DFT results

PBEsol+D3(BJ) run on Xe (P63/mmc), at 4 GPa finished: atomic volume = 38.4 A^3/atom
PET-OMAD-S (machine-learned potential) run on Ag₃CuSe₂ (#72) (remark: doubtful: it relaxed to a cell whose proportions differ from the given one's by over 8%) finished: atomic volume = 18.5 A^3/atom
DFT-PBEsol run on BaAuPdGe₂ (#119) finished: atomic volume = 21.5 A^3/atom
DFT-PBEsol run on Sc2BiSe (Pmmn) finished: atomic volume = 22.8 A^3/atom
BEEF-vdW run on C₁₈H₁₀Cl₂N₂O₄ (#14), at 4 gigapascals finished: atomic volume = 9.3 A^3/atom; vs lab value: C18H10Cl2N2O4 (P21/c) at ambient pressure: volume = 10.73 Å³/atom (305 K, diffraction)
rVV10 run on CSe₂ (#62), at 4 gigapascals finished: atomic volume = 22.7 A^3/atom
PET-MAD-S 1.6 (machine-learned potential) run on Ti3Sb (Pm-3n) finished: atomic volume = 17.6 A^3/atom; vs lab value: volume = 17.76 Å³/atom (diffraction)
rev-vdW-DF2 run on MnRhCl₆ (#5), parallel spins finished: atomic volume = 22.2 A^3/atom